We ran DFT (r2SCAN) on PbTiGeO$_5$ [C2/c, no. 15] and found that its volume per atom is 13.1 Å^3/atom.
We ran PET-OMat-S (machine-learned potential) on LuPt$_5$As [P4/mmm, no. 123] and found that its bulk modulus B is 178 GPa.
We ran hybrid DFT (HSE06) on HgAt$_2$ [I$\bar{4}$2d, no. 122] and found that its crystal density is 7.115 g/cm³, its average nearest-neighbour interatomic distance is 2.915 Å, its cell parameter a is 6.767 Å, its cell length c is 12.65 Å and its ⟨d⟩ from the Hg site to its 4 NNs is 2.915 Å.
In experiments on unstrained Mn5Si3 (P63/mcm), the volume is 12.44 Å³/atom (diffraction). When Mn$_5$Si$_3$ [P6$_3$/mcm, no. 193] (biaxially strained by -1% in the (0001) plane) is calculated with DFT (r2SCAN), the volume per atom is 10.8 Å^3/atom.
We ran optB88-vdW on CdI2-type HfSe$_2$ and found that its effective mass of electrons is 0.48 m₀.
We ran DFT (r2SCAN) on Ir$_3$RuO$_8$ [Immm, no. 71] (under uniaxial strain of +3% in the [100] direction, other dimensions fixed) (remark: doubtful) and found that its strain energy E$_s$ is 18.70 meV/atom.
We ran DFT-PBEsol on CaMg$_2$BN$_3$ [I4/mmm, no. 139] and found that its volume per atom is 12.0 Å^3/atom.
When In2TiCl6 [P-3m1] is calculated with DFT-PBEsol, the calculated smallest direct gap is 1.486 eV.